First-principles data

## BaSrZr2O6 (space group Amm2)
rigid-ion Morse (force field) results
remark: doubtful; without LO-TO splitting
top zone-centre optical mode: 871 cm-1

## TiNb3Ru4 (space group Cmmm)
SevenNet-l3i5 (machine-learned potential) results
remark: without LO-TO splitting
top zone-centre optical mode: 208 cm-1

## wurtzite aluminum phosphide
DFT-PBEsol results
remark: without LO-TO splitting
top zone-centre optical mode: 434 cm-1

## NaNi2 (space group Fd-3m)
PET-OMat-S (machine-learned potential) results
remark: without LO-TO splitting
top zone-centre optical mode: 293 cm-1

## Li2LaAl (space group Fm-3m)
RPBE+D3 results
remark: without LO-TO splitting
top zone-centre optical mode: 314 cm-1

## ZrTi3Si3Ge (space group Pm)
PET-OMAD-S (machine-learned potential) results
remark: without LO-TO splitting
top zone-centre optical mode: 437 cm-1

## Hf2TiNbN4 (space group R3m)
PET-OMAD-S (machine-learned potential) results
remark: without LO-TO splitting
top zone-centre optical mode: 568 cm-1

## BiNbO4 (bismuth niobate) (space group Cmmm)
PET-OMat-S (machine-learned potential) results
remark: without LO-TO splitting
top zone-centre optical mode: 716 cm-1
expt.: BiNbO4 (Pnna): highest zone-centre phonon = 894 cm⁻¹ (powder, Raman scattering at room temperature)

## rutile tin dioxide (space group P42/mnm), under biaxial strain of +1.2% in the (110) plane
DFT-PBE results
remark: without LO-TO splitting
top zone-centre optical mode: 687 cm-1
expt.: unstrained SnO2 (rutile, P42/mnm): highest zone-centre phonon = 776 cm⁻¹ (single crystal, B2g, Raman)

## AgMo7 (space group Im-3m)
SevenNet-0 (machine-learned potential) results
remark: without LO-TO splitting
top zone-centre optical mode: 195 cm-1

## NaTlSb2Se4 (space group C2/m), uniaxial [001] strain of +1%
SevenNet-0 (machine-learned potential) results
remark: without LO-TO splitting
top zone-centre optical mode: 165 cm-1

## Al2O3 (space group R3m), -2% biaxial strain in the (0001) plane
DFT-PBE results
remark: without LO-TO splitting
top zone-centre optical mode: 904 cm-1
expt.: unstrained Al2O3 (corundum, R-3c): highest zone-centre phonon = 751 cm⁻¹ (ceramic, Raman backscattering)

## orthorhombic palladium diselenide
r²SCAN+rVV10 results
remark: without LO-TO splitting
top zone-centre optical mode: 230 cm-1
expt.: highest zone-centre phonon = 271.5 cm⁻¹ (orthorhombic puckered pentagonal layered, 300 K, Raman)

## NaLiNb2O6 (space group R3), at 4.5 GPa
DFT-PBEsol results
remark: without LO-TO splitting
top zone-centre optical mode: 911 cm-1

## TiTaMo6 (space group P4/mmm)
EAM (force field) results
remark: without LO-TO splitting
top zone-centre optical mode: 293 cm-1

## Y6ScAlN8 (space group C2/m)
SevenNet-l3i5 (machine-learned potential) results
remark: without LO-TO splitting
top zone-centre optical mode: 586 cm-1

## ScPb2NbO6 (space group P4/mmm)
MACE-MPA-0 (machine-learned potential) results
remark: without LO-TO splitting
top zone-centre optical mode: 715 cm-1

## TaNbMo4P6 (space group Cm)
PET-OMAD-S (machine-learned potential) results
remark: without LO-TO splitting
top zone-centre optical mode: 409 cm-1

## Al2CO (aluminum monoxycarbide) (space group R3m)
SevenNet-l3i5 (machine-learned potential) results
remark: without LO-TO splitting
top zone-centre optical mode: 772 cm-1

## In4YB3N8 (space group P3m1)
MACE-MPA-0 (machine-learned potential) results
remark: without LO-TO splitting
top zone-centre optical mode: 1076 cm-1

## In2GaAsSb2 (space group Imm2)
DFT-PBEsol results
remark: without LO-TO splitting
top zone-centre optical mode: 220 cm-1

## cubic perovskite rubidium lead iodide
DFT (LDA) results
remark: without LO-TO splitting
top zone-centre optical mode: 104 cm-1

## Hf3TiS4Se4 (space group P3m1)
PBE+D3(BJ) results
remark: without LO-TO splitting
top zone-centre optical mode: 322 cm-1

## NbFeSb (space group F-43m), +6.75% shear strain between [001] and [110]
PBEsol+U results
remark: without LO-TO splitting
top zone-centre optical mode: 283 cm-1